First-principles data

Compound & Symmetry & Case & Method & Result & experiment \\
\hline
MoMnCN & P-6m2, #187 & - & DFT (PBEsol) & a-axis lattice constant 2.831 Å; lattice constant c 10.53 Å; volumetric mass density 8.041 g cm⁻³; mean nearest-neighbour (NN) spacing 2.068 Å; shortest N nearest-neighbour distance 2.094 Å; distance from N to its farthest first-shell neighbor 2.109 Å & - \\
AlB2-type TiB$_{2}$ & - & - & PET-OMAD-S (machine-learned potential) & bulk modulus K 242 GPa & bulk modulus = 252 GPa (hexagonal, from single-crystal elastic constants) \\
cubic HfO$_{2}$ & - & - & DFT (PBEsol) & calculated direct band gap 3.692 eV & HfO2 (monoclinic, P21/c): smallest direct gap = 5.61 eV (powder, 300 K, diffuse reflectance) \\
ordered AlSe$_{0.5}$S$_{0.5}$ & P-6m2, #187 & - & DFT-LDA & conduction-band effective mass 0.48 m_e & - \\
Sn$_{2}$KRbO$_{3}$ & R-3m, #166 & +1% isotropic strain within the (0001) plane & DFT (PBEsol) & lattice strain Δd/d$_{0}$ of the (0001) planes -0.200 % & - \\
39R-SiC & R3m, #160 & +4.5% isotropic strain within the (0001) plane & GFN1-xTB (tight binding) & conduction-band effective mass 0.69 m_e & unstrained SiC (alpha, wurtzite, P63mc): electron mass = 0.6 m_e (300 K) \\
Ni$_{9}$Pt$_{2}$Fe & P4/mmm, #123 & - & DFT (PBE) & magnetic moment per atom 0.8 μB/atom & - \\
NiPtCoFe & Pmmm, #47 & -1% isotropic strain within the (001) plane & DFT-LDA & electronic DOS in a window of about ±0.2 eV centered on the Fermi energy 0.778 states/eV per atom; spin polarization around the Fermi energy -27.85 %; maximum site-projected spin moment 2.760 μ_B & - \\
TiSiN2O & Cc & - & DFT (PBE) & minimum optical phonon frequency ω$_{min}$ at the Γ point (imaginary modes negative) 144.5 cm⁻¹; ε$_{∞}$ (isotropic average) 4.816; directionally averaged long-wavelength refractive index 2.195 & - \\
alumotantite (TaAlO$_{4}$) & - & -3% isotropic strain within the (100) plane & PET-OMat-S (machine-learned potential) & volume per atom 10 Å³ per atom & unstrained TaAlO4 (Pbcn): volume = 10.06 Å³/atom (diffraction) \\
GaInPAs & Pm, #6 & - & PET-MAD-S 1.6 (machine-learned potential) & volume per atom 24 Å³ per atom & - \\
MgGaInO$_{4}$ & R3m, #160 & +1.5% isotropic strain within the (0001) plane & DFT (PBEsol) & E(ε) − E(0) 4.027 meV per atom; direction-averaged in-plane stress σ$_{ip}$ (positive for tension) 3.813 GPa & - \\
GaSr2VO6 & P4/mmm & - & DFT (PBE) & volumetric mass density 5.465 g cm⁻³; mean nearest-neighbour (NN) spacing 2.059 Å; a-axis lattice constant 3.888 Å; lattice constant c 7.879 Å; average distance from the Ga site to its 6 nearest neighbors 1.999 Å & - \\
sellaite (MgF$_{2}$) & - & - & GLLB-SC & conduction-band effective mass 0.60 m_e & - \\
Co$_{6}$NbTi & P4/mmm, #123 & +1.5% isotropic strain within the (001) plane & PET-OMat-S (machine-learned potential) & volume per atom 12 Å³ per atom & - \\
cubic SnRb$_{2}$I$_{6}$ & - & -2.4% isotropic strain within the (001) plane & DFT (PBE) & E(ε) − E(0) 1.822 meV per atom; direction-averaged in-plane stress σ$_{ip}$ (positive for tension) -0.258 GPa & - \\